Simulation summary

orthorhombic Ca1 Sc1 Zn4 (Pmmm, No. 47), (001)-plane biaxial strain: -1%
functional: HSE06
mean atomic volume: 19 Å3/atom

L12 Fe3Pt (Pm-3m, No. 221), (110)-plane biaxial strain: -1.2%
functional: MACE-MPA-0 (machine-learned potential)
mean atomic volume: 13 Å3/atom
experiment: unstrained Fe3Pt (Pm-3m): volume 14.49 Å³/atom (diffraction)

triclinic La3 S8 Y1 (P1, No. 1)
functional: PET-OMat-S (machine-learned potential)
mean atomic volume: 26 Å3/atom

tetragonal Al2 C1 O1 (P-4m2, No. 115)
functional: MACE-MPA-0 (machine-learned potential)
mean atomic volume: 11 Å3/atom

monoclinic Cd3 Ga3 S2 Sb3 Se1 (Cm, No. 8)
functional: MACE-MPA-0 (machine-learned potential)
mean atomic volume: 29 Å3/atom

antiperovskite Sc3InN
functional: r2SCAN
mean atomic volume: 18 Å3/atom
experiment: volume 17.60 Å³/atom (diffraction)

hexagonal Pt3 Ru3 W2 (P-6m2, No. 187)
functional: MS2
mean atomic volume: 14 Å3/atom

trigonal Ge3 S3 Se2 Te1 (P3m1, No. 156)
functional: vdW-DF3-opt2
mean atomic volume: 22 Å3/atom

orthorhombic ordered ZnS0.25Te0.75 (Pmm2, No. 25)
functional: Stillinger-Weber (force field)
mean atomic volume: 26 Å3/atom

cubic Cu1 Pt1 (Pm-3m, No. 221)
functional: HSE06
mean atomic volume: 13 Å3/atom

K2NaInF6 (Fm-3m)
functional: LDA+SOC
mean atomic volume: 15 Å3/atom

tetragonal As1 Ga2 In1 P2 (I-4m2, No. 119), pressure: 1.5 GPa
functional: PBEsol
mean atomic volume: 22 Å3/atom